Calculated properties

formula  symmetry  case  experiment  method  result
ordered Al₀.₅In₀.₅GaZnO₄  #6  -  -  PET-OMat-S (machine-learned potential)  volume 11.4 Å³ per atom
Ga₃P₂As  #156  -  -  GW (G0W0@PBE)  calculated band gap 1.80 eV
tsumgallite (HGaO₂)  -  -  volume = 8.21 Å³/atom (303 K, diffraction)  MACE-MPA-0 (machine-learned potential)  volume 8.5 Å³ per atom
Al₂NiPt  #31  biaxially strained by -2% in the (100) plane  -  DFT-PBEsol  longest distance from Pt to its first shell of neighbours 2.712 Å; strain normal to the (100) plane 1.685 %
Si₂CGe  #156  -1.2% [0001] uniaxial strain  -  DFT (LDA)  volume 14.5 Å³ per atom
Pb2SnNbO6  P4/mmm  -  -  MACE-MPA-0 (machine-learned potential)  volume 14.0 Å³ per atom
Zn₇S₄Se₃  #160  biaxially strained by +2.4% in the (0001) plane  -  DFT-PBEsol  lattice constant a 3.966 Å; lattice constant c 65.48 Å; density 4.595 g/cm³; mean distance to the nearest neighbour 2.370 Å; shortest distance from Se to its first shell of neighbours 2.434 Å; longest distance from Se to its first shell of neighbours 2.446 Å
Zn₃Cd₂MnO₆  #156  -  -  DFT-PBE  formation energy -1.24 eV per atom
ordered Sc₀.₅In₀.₅N  #123  -  -  MS2  mean electron effective mass 0.11 electron masses
ordered Hf₀.₅Ti₀.₅RuO₄  #10  +2.4% [100] uniaxial strain  -  DFT-PBEsol  calculated band gap 0.00 eV
CsRbOs4O12  I-4m2  -  -  DFT-PBEsol  formation energy -1.30 eV per atom
Au₂V₆NaO₁₂  #147  -  -  PBE+U  net magnetic moment 0.43 μB per atom